Y2ScGaN4 (space group Cm, No. 8) by DFT-PBEsol (remark: doubtful) -> ε_s 60.8
TaSiC2 (space group Pm), -0.75% uniaxial strain along [001] by DFT-r2SCAN -> longest Ta–neighbour distance in the first coordination sphere 2.173 Å, mean lateral strain ε_lat 0.245 %
wurtzite cadmium sulphide by DFT-r2SCAN -> calculated band gap 1.49 eV [lab value: band gap = 2.42 eV]
MnNiF4 (space group Cmmm, No. 65), -2.4% [100] uniaxial strain, lateral dimensions fixed by DFT-PBEsol (remark: doubtful) -> total energy per atom referenced to zero strain 5.002 meV atom⁻¹
Al2Ga2SiO8 (space group C2/m) by MACE-MPA-0 (machine-learned potential) -> compression modulus 173 GPa
ScBN2 (space group P-6m2) by rev-vdW-DF2 -> ρ_calc 2.459 g/cc, mean nearest-neighbour (NN) spacing 1.831 Å, cell parameter a 3.171 Å, unit-cell edge length c 6.497 Å, ⟨d_NN⟩ (Sc site, 3-fold coordination) 1.831 Å
fcc cadmium metal by DFT-PBEsol -> ρ_calc 9.030 g/cc, mean nearest-neighbour (NN) spacing 3.081 Å, cell parameter a 4.357 Å, ⟨d_NN⟩ (Cd site, 12-fold coordination) 3.081 Å [lab value: Cd (hcp, P63/mmc): density = 8.64 g/cm³ (293 K)]
Ti2Te3 (space group P-31c), on the lattice of Cr2Te3 by DFT-r2SCAN -> D(E) averaged from about 0.4 eV below to about 0.4 eV above E_F 0.641 states/eV per atom